Nb₄TaC₂N₃ (P-6m2, no. 187) / MACE-MPA-0 (machine-learned potential) / bulk modulus 342 GPa
L12 Fe₃Ga / GGA-PBEsol / lattice constant a 3.618 Å / density 8.319 g/cm³ / mean distance to the nearest neighbour 2.558 Å / shortest distance from Ga to its first shell of neighbours 2.558 Å / longest distance from Ga to its first shell of neighbours 2.558 Å [expt.: a = 3.679 Å (diffraction)]
SnSeTe, ultrathin sheet / GGA-PBEsol / density of states within about 0.2 eV of the Fermi level 0.605 states/eV per atom
ordered CdSe₀.₅Te₀.₅ (P3m1, no. 156), (0001) biaxial strain, ε = -3% / bond-order (force field) (remark: without LO-TO splitting) / top optical phonon 222 cm⁻¹